CuCdVO4 in #63
functional: DFT-HSE06
computed Eg^dir: 2.44 eV
computed Eg (with SOC): 2.33 eV

cubic Mg2Ge
functional: DFT-HSE06
computed Eg^dir: 1.72 eV
computed Eg (with SOC): 0.45 eV
ρ_calc: 3.10 g/cm3
signed distance to the hull of all other phases (positive above): -74 meV atom⁻¹
measured: smallest direct gap = 1.6 eV (fluorite, Γ15 to Γ1 transition, from optical spectra), band gap = 0.54 eV (antifluorite, 298 K), density = 3.08 g/cm³ (antifluorite)

Y4Al2O9 in P21/c
functional: DFT-HSE06
computed Eg^dir: 6.08 eV

kesterite AgCuZnSnSe4
functional: DFT-HSE06
computed Eg^dir: 0.78 eV
measured: AgCuZnSnSe4 (alloy, I-4): band gap = 1.12 eV (film)

SiAsS in #2
functional: r2SCANh
computed Eg^dir: 2.66 eV
computed Eg (with SOC): 2.00 eV
ρ_calc: 3.03 g/cm3

BiGeTe3 in #162
functional: DFT-HSE06
computed Eg^dir: 0.76 eV
computed Eg (with SOC): 0.08 eV

K2SnSe2 in #14
functional: DFT-HSE06
computed Eg^dir: 1.71 eV
computed Eg (with SOC): 1.69 eV

chalcopyrite AgGaSe2 in #122
functional: DFT-HSE06
computed Eg^dir: 1.39 eV
ρ_calc: 5.54 g/cm3
signed distance to the hull of all other phases (positive above): -64 meV atom⁻¹
measured: band gap = 1.7 eV (optical absorption edge), density = 5.84 g/cm³ (chalcopyrite, X-ray)

wurtzstannite Cu2ZnSnS4
functional: DFT-HSE06
computed Eg^dir: 1.22 eV
computed Eg (with SOC): 1.22 eV

LaGeBO5 stillwellite in #144
functional: DFT-HSE06
computed Eg^dir: 6.10 eV

PtSi3P2 in P1
functional: DFT-HSE06
computed Eg^dir: 1.70 eV

MgCdZn2S4 in #82
functional: DFT-HSE06
computed Eg^dir: 3.27 eV

Cs2HfF6 in #164
functional: DFT-HSE06
computed Eg^dir: 9.38 eV
computed Eg (with SOC): 9.36 eV
ρ_calc: 5.03 g/cm3
signed distance to the hull of all other phases (positive above): -44 meV atom⁻¹

LuSnSbO6 in #149
functional: DFT-HSE06
computed Eg^dir: 4.81 eV

Ho2PoS2 in #71
functional: DFT-HSE06
remark: 4f levels left out
computed Eg^dir: 2.47 eV
computed Eg (with SOC): 1.81 eV

BaCr2O4 in Pmmn
functional: r2SCAN+U
computed Eg^dir: 2.86 eV

3R-MoSe2 in R3m
functional: DFT-HSE06
computed Eg^dir: 1.89 eV
measured: MoSe2 (P63/mmc): smallest direct gap = 1.47 eV (single crystal, optical absorption)

Fe2Ga2Se5 in C2/m
functional: DFT-HSE06
computed Eg^dir: 1.33 eV

InGaTe3 in #9
functional: HSE06+D3
computed Eg^dir: 1.45 eV
computed Eg (with SOC): 1.09 eV
ρ_calc: 5.93 g/cm3
signed distance to the hull of all other phases (positive above): 3 meV atom⁻¹

MgGaAlSe4 in #82
functional: DFT-HSE06
computed Eg^dir: 3.19 eV
ρ_calc: 4.04 g/cm3
signed distance to the hull of all other phases (positive above): 0 meV atom⁻¹

Rb3InO3 in #14
functional: DFT-HSE06
computed Eg^dir: 3.49 eV
computed Eg (with SOC): 3.47 eV

MgAlH5 in #20
functional: DFT-HSE06
computed Eg^dir: 4.62 eV

CsYZnSe3 in Cmcm
functional: DFT-HSE06
computed Eg^dir: 3.12 eV
measured: band gap = 2.41 eV ((010) face, optical)

HfSiO4 in #141
functional: DFT-HSE06
computed Eg^dir: 7.63 eV
computed Eg (with SOC): 7.24 eV
measured: HfSiO4 (amorphous): band gap = 6.0 eV

CdBe2Te3 in #43
functional: DFT-HSE06
computed Eg^dir: 2.69 eV

Na3Ca2BiO6 in #70
functional: DFT-HSE06
computed Eg^dir: 3.34 eV

Mn2V3O8 in #12
functional: DFT-HSE06
computed Eg^dir: 2.04 eV

IrVO5 in #15
functional: r2SCANh
computed Eg^dir: 1.02 eV
ρ_calc: 5.88 g/cm3
signed distance to the hull of all other phases (positive above): 83 meV atom⁻¹

Na4Sr2SiAs4 in #9
functional: DFT-HSE06
computed Eg^dir: 1.26 eV
computed Eg (with SOC): 1.21 eV
ρ_calc: 3.37 g/cm3
signed distance to the hull of all other phases (positive above): -13 meV atom⁻¹

Zr3WN6 in #36
functional: DFT-r2SCAN
computed Eg^dir: 2.28 eV

Mg3Si4O10(O2) in Cc
functional: DFT-r2SCAN
computed Eg^dir: 3.83 eV

Na2Ti6O13 in #12
functional: DFT-HSE06
computed Eg^dir: 4.65 eV
measured: band gap = 3.5 eV (powder)